| formula | space group | system | functional | remark | result | expt. |
|---|---|---|---|---|---|---|
| Pd3TeSe5 | #157 | - | PET-MAD-S 1.6 (machine-learned potential) | without LO-TO splitting | highest optical phonon frequency at Γ 221 1/cm | - |
| MoWO6 | #139 | external pressure of 5 GPa | LDA | - | theoretical min. direct gap 0.188 eV | - |
| SnSiC2 | P3m1 | P3m1 order with 38% unlike pairs | PBEsol | - | effective mass of electrons 0.38 m0 | - |
| AuPtLa2 | #38 | +3.6% [010]/[100] shear strain | AM05 | - | density of states within about 0.2 eV of the Fermi energy 0.806 states/eV per atom; energy relative to the unstrained structure 4.238 meV per atom; shear component of the stress tensor 1.489 GPa | - |
| B3PAs2 | Imm2 | +2.4% biaxial strain in the (100) plane | PBEsol | - | wavenumber of the lowest-lying optical phonon at the Brillouin zone centre (negative if imaginary) 179.2 1/cm | - |
| NaMgSb | P4/nmm | on the lattice of NaMgBi | PBEsol+D3(BJ)-ATM | - | polycrystalline shear modulus in the Voigt-Reuss-Hill approximation 16.54 GPa; Hill-averaged Young's modulus 40.92 GPa; c11 62.61 GPa; c12 3.71 GPa; c13 12.67 GPa | - |
| Ta2N | P63/mmc | on the lattice of Re2N | LAK | - | theoretical band gap 0.00 eV | unstrained Ta2N (hexagonal, P63/mmc): band gap 0 eV (metallic, no gap) |
| indium trichloride | - | free-standing 2D crystal | r²SCAN | - | electron affinity (EA) 3.99 eV | - |
| titanium(III) nitride | - | -0.75% strain applied along the [111] axis | PET-MAD-S 1.6 (machine-learned potential) | - | volume per atom 9.5 A^3/atom | unstrained TiN (Fm-3m): volume 9.51 Å³/atom (diffraction) |
| vanadyl molybdate | - | free-standing 2D crystal, -1% in-plane uniaxial strain perpendicular to the shortest lattice vector | PBEsol | - | vacuum work function 5.47 eV | - |
| beta-trisilicon tetranitride | #176 | -1.2% strain applied along the [1-100] axis | GFN1-xTB (tight binding) | - | volume per atom 11.3 A^3/atom | unstrained Si3N4 (P63/m): volume 10.40 Å³/atom (295 K, diffraction) |
| WC-type niobium(III) nitride | #187 | - | CHGNet 0.3.0 (machine-learned potential) | - | volume per atom 11.1 A^3/atom | volume 10.44 Å³/atom (diffraction) |
| Ru2TiHfO8 | #10 | -1.2% strain applied along the [100] axis | r²SCAN | - | maximum first-shell Ti–neighbour separation r_max 1.985 Å; average Poisson strain 0.470 % | - |
| RuZrPb2O6 | #25 | - | SevenNet-0 (machine-learned potential) | - | volume per atom 14.2 A^3/atom | - |
| Ta2VNb3C6 | C2/m | +1.5% biaxial strain in the (100) plane | r²SCAN | - | theoretical band gap 0.00 eV | - |
| anatase titanium(IV) oxide | #141 | +2% [001] uniaxial strain, lateral dimensions fixed | rigid-ion Morse (force field) | - | energy relative to the unstrained structure 2.836 meV per atom; σ (uniaxial, tension positive) 3.891 GPa | - |
| WSnO5 | #6 | (001)-plane biaxial strain: -1% | PBE | doubtful | direction-averaged hole mass mh (harmonic mean) 2.151 m0 | - |
| BST 50/50 | #8 | - | HSE06 | - | theoretical band gap 3.61 eV | BaSrTi2O6 (alloy, Pm-3m): band gap 3.46 eV (film, optical absorption edge) |
| NiAs-type CuSn | #194 | +1% strain applied along the [0001] axis | PBEsol | - | density of states within about 0.2 eV of the Fermi energy 0.318 states/eV per atom; mean Fermi velocity ⟨vF⟩ 11.20 10⁵ m/s; energy relative to the unstrained structure 0.958 meV per atom; σ (uniaxial, tension positive) 1.531 GPa | - |
| lanthanum iron oxide | #167 | - | PBEsol | - | net magnetization 0.57 μB/atom | LaFeO3 (orthorhombic perovskite, Pnma): saturation moment per atom 0.0088 μB (single crystal, in a saturating field, weak ferromagnetic moment of canted antiferromagnet, bulk) |
| Al2YScN4 | #123 | same cell size and shape as ScInAl2N4 | r²SCAN | - | mean NN distance 2.106 Å; mean bond length between the Y site and its 6 nearest neighbours 2.211 Å | - |
| HgMn2Te3 | #44 | - | PBE | not the ground state | net magnetization 1.66 μB/atom | - |
| niobium digermanide | #62 | - | MACE-MPA-0 (machine-learned potential) | - | polycrystalline shear modulus in the Voigt-Reuss-Hill approximation 96.47 GPa; Hill-averaged Young's modulus 241.6 GPa | - |
| TiNaRbF6 | #216 | - | PBE | - | theoretical density 2.915 g/cm3; mean NN distance 2.072 Å; lattice constant a 8.508 Å; mean bond length between the Rb site and its 12 nearest neighbours 3.017 Å | - |
| AlCuPtNi | #216 | - | PW91 | - | volume per atom 13.2 A^3/atom | - |
| gallium mononitride | - | free-standing 2D crystal | r²SCAN | - | ionization potential (IP) 5.54 eV | - |
| MgO2 | R-3m | - | MACE-MPA-0 (machine-learned potential) | - | volume per atom 10.5 A^3/atom | - |
| Ge4SSe2Te | #6 | (001)-plane biaxial strain: +2% | GW (G0W0 from PBE) | - | theoretical min. direct gap 1.061 eV | - |
| β-YPS | #12 | - | PBEsol | - | volume per atom 13.0 A^3/atom | volume 12.92 Å³/atom (280 K, diffraction) |
| GeSi11 | #5 | - | Tersoff (force field) | - | polycrystalline shear modulus in the Voigt-Reuss-Hill approximation 52.54 GPa; Hill-averaged Young's modulus 133.3 GPa; Poisson's ratio (Hill) 0.268; empirically predicted hardness HV 7.934 GPa; longitudinal acoustic velocity (polycrystalline average) 7.972 km/s; transverse sound velocity vt of the polycrystalline aggregate 4.487 km/s | - |
| NiPdSi | #38 | - | PBE | - | density of states within about 0.2 eV of the Fermi energy 0.252 states/eV per atom | - |
| NbHfPb2O6 | #107 | - | MACE-MPA-0 (machine-learned potential) | - | polycrystalline shear modulus in the Voigt-Reuss-Hill approximation 33.99 GPa; Hill-averaged Young's modulus 92.53 GPa; c11 179.6 GPa; c12 106.1 GPa; c13 77.89 GPa; c33 137.4 GPa | - |